Computed values

compound; space group; case; method; remark; result; expt.
Pb₂Sn₂MgS₅; R3m, rhombohedral; -; r²SCAN; -; "a-axis length 4.061 Å; c lattice constant 50.48 Å; D_calc 5.779 g/cm³; average nearest-neighbor distance 2.848 Å"; -
CuSnSb₂; I4̄2d, tetragonal; -; r²SCAN; -; "a-axis length 6.193 Å; c lattice constant 12.32 Å; D_calc 5.985 g/cm³; average nearest-neighbor distance 2.606 Å; shortest Sb–neighbor distance in the first coordination shell 2.526 Å; largest Sb–ligand distance in the first coordination shell 2.526 Å"; -
TiO₂; P6₃/mmc, hexagonal; -; r²SCAN; -; "a-axis length 5.915 Å; c lattice constant 9.643 Å; D_calc 1.815 g/cm³; average nearest-neighbor distance 1.810 Å; minimum nearest-neighbour distance for Ti 1.810 Å"; TiO2 (rutile, P42/mnm): density 4.3 g/cm³ (specific gravity)
Fe₂Pt₇; P3̄1m, trigonal; +0.5% uniaxial deformation along [0001]; PBEsol; -; "a-axis length 4.738 Å; c lattice constant 6.691 Å; D_calc 18.86 g/cm³; average nearest-neighbor distance 2.671 Å; shortest Fe–neighbor distance in the first coordination shell 2.668 Å; largest Fe–ligand distance in the first coordination shell 2.735 Å"; -
FeRhNi2; P4/mmm; -; r²SCAN; -; "a-axis length 3.595 Å; c lattice constant 3.681 Å; D_calc 9.638 g/cm³; average nearest-neighbor distance 2.542 Å"; -
Pd₃Au₂Ga₂; C2/m, monoclinic; -2% uniaxial deformation along [001]; r²SCAN; doubtful: the cells may differ in a second way, such as a distortion that only some of them made, so their differences needn't come from the stated change; "a-axis length 8.232 Å; unit-cell edge length b 4.002 Å; D_calc 12.60 g/cm³; average nearest-neighbor distance 2.573 Å; shortest Pd–neighbor distance in the first coordination shell 2.498 Å; largest Pd–ligand distance in the first coordination shell 3.387 Å"; -
RhPt₅; P4/mmm, tetragonal; +4.5% equibiaxial strain in (001); r²SCAN; -; "a-axis length 2.893 Å; c lattice constant 11.06 Å; D_calc 19.35 g/cm³; average nearest-neighbor distance 2.744 Å; shortest Pt–neighbor distance in the first coordination shell 2.717 Å; largest Pt–ligand distance in the first coordination shell 2.893 Å"; -
HfPd₈; I4/mmm, tetragonal; -; r²SCAN; -; "a-axis length 8.361 Å; c lattice constant 3.947 Å; D_calc 12.40 g/cm³; average nearest-neighbor distance 2.775 Å; shortest Pd–neighbor distance in the first coordination shell 2.774 Å; largest Pd–ligand distance in the first coordination shell 2.812 Å"; -
Sr₄Al₆O₁₂S; I4̄3m, cubic; -; r²SCAN; -; "a-axis length 9.280 Å; D_calc 3.061 g/cm³; average nearest-neighbor distance 1.927 Å"; a = 9.257 Å
YTaN₂; P6₃/mmc, hexagonal; -; r²SCAN; -; "a-axis length 3.175 Å; c lattice constant 11.07 Å; D_calc 10.23 g/cm³; average nearest-neighbor distance 2.272 Å"; -
NbAu₂; P6/mmm, hexagonal; -1.5% equibiaxial strain in (112̄0); r²SCAN; -; "a-axis length 4.623 Å; c lattice constant 2.707 Å; D_calc 15.92 g/cm³; average nearest-neighbor distance 2.685 Å; shortest Au–neighbor distance in the first coordination shell 2.674 Å; largest Au–ligand distance in the first coordination shell 3.031 Å"; unstrained NbAu2 (P6/mmm): a = 4.61, c = 2.72 Å (diffraction)
CaRhCoP₂; I4̄m2, tetragonal; -; PBEsol; -; "a-axis length 3.894 Å; c lattice constant 9.549 Å; D_calc 6.053 g/cm³; average nearest-neighbor distance 2.441 Å; shortest Ca–neighbor distance in the first coordination shell 2.985 Å; largest Ca–ligand distance in the first coordination shell 3.080 Å"; -
CrPt₅; P4/mmm, tetragonal; -0.5% equibiaxial strain in (001); PBEsol; -; "a-axis length 2.693 Å; c lattice constant 11.83 Å; D_calc 19.88 g/cm³; average nearest-neighbor distance 2.647 Å; shortest Pt–neighbor distance in the first coordination shell 2.601 Å; largest Pt–ligand distance in the first coordination shell 2.835 Å"; -
Hf₂ZrTiO₈; I4̄2m, tetragonal; -; PBEsol; -; "a-axis length 4.996 Å; c lattice constant 10.34 Å; D_calc 8.034 g/cm³; average nearest-neighbor distance 1.972 Å"; -
RbSc₅Te₄Se₄; Cm, monoclinic; -; r²SCAN; -; "a-axis length 20.79 Å; unit-cell edge length b 4.037 Å; c lattice constant 10.09 Å; D_calc 4.626 g/cm³; average nearest-neighbor distance 2.821 Å; lattice angle β of the conventional cell 105.5 degrees"; -
GeF₄; C2/c, monoclinic; -; HSE06+D3; doubtful: two programs disagree under rev-vdW-DF2; "a-axis length 9.197 Å; unit-cell edge length b 4.476 Å; c lattice constant 8.549 Å"; -
Ge₃Si₃C₄; R3m, rhombohedral; at p = 4 GPa; r2SCAN+rVV10; -; "a-axis length 2.890 Å; c lattice constant 51.84 Å; D_calc 4.652 g/cm³; average nearest-neighbor distance 1.962 Å; shortest C–neighbor distance in the first coordination shell 1.739 Å; largest C–ligand distance in the first coordination shell 1.966 Å"; -
Sc4In3Te; Cmmm; -; r²SCAN; -; "a-axis length 9.495 Å; unit-cell edge length b 11.80 Å; c lattice constant 3.609 Å; D_calc 5.355 g/cm³; average nearest-neighbor distance 2.922 Å"; -
La₂Pd₂Ag; Cmmm, orthorhombic; -1% equibiaxial strain in (001); r²SCAN; -; "a-axis length 4.165 Å; unit-cell edge length b 14.82 Å; c lattice constant 3.935 Å; D_calc 8.182 g/cm³; average nearest-neighbor distance 2.863 Å; shortest La–neighbor distance in the first coordination shell 2.988 Å"; -
Pb3HgTe4; P4/mmm; at 6 GPa; r²SCAN; -; "a-axis length 4.384 Å; c lattice constant 12.44 Å; D_calc 9.257 g/cm³; average nearest-neighbor distance 3.073 Å; shortest Hg–neighbor distance in the first coordination shell 3.054 Å; largest Hg–ligand distance in the first coordination shell 3.100 Å"; -
Sn₂PtSe₆; C2/m, monoclinic; +2% equibiaxial strain in (001); r2SCAN+rVV10; -; "a-axis length 13.99 Å; unit-cell edge length b 3.875 Å; c lattice constant 8.620 Å; D_calc 6.622 g/cm³; average nearest-neighbor distance 2.604 Å; shortest Sn–neighbor distance in the first coordination shell 2.702 Å"; -
Ni₃PtAg₅; Imm2, orthorhombic; AFM, alternating (100) planes; PBEsol; doubtful: a label or description may not fit the structure that was computed; "a-axis length 3.833 Å; unit-cell edge length b 8.243 Å; c lattice constant 8.218 Å; D_calc 11.65 g/cm³; average nearest-neighbor distance 2.577 Å"; -
NbTe; P6₃/mmc, hexagonal; +1% equibiaxial strain in (112̄0); r²SCAN; -; "a-axis length 4.565 Å; c lattice constant 5.327 Å; D_calc 7.693 g/cm³; average nearest-neighbor distance 2.800 Å; shortest Nb–neighbor distance in the first coordination shell 2.664 Å; largest Nb–ligand distance in the first coordination shell 2.953 Å"; -
Y8Pd; P-62m; -0.8% biaxial strain in the (0001) plane; r²SCAN; -; "a-axis length 9.134 Å; c lattice constant 3.766 Å; D_calc 4.991 g/cm³; average nearest-neighbor distance 3.177 Å; shortest Y–neighbor distance in the first coordination shell 2.919 Å; largest Y–ligand distance in the first coordination shell 3.808 Å"; -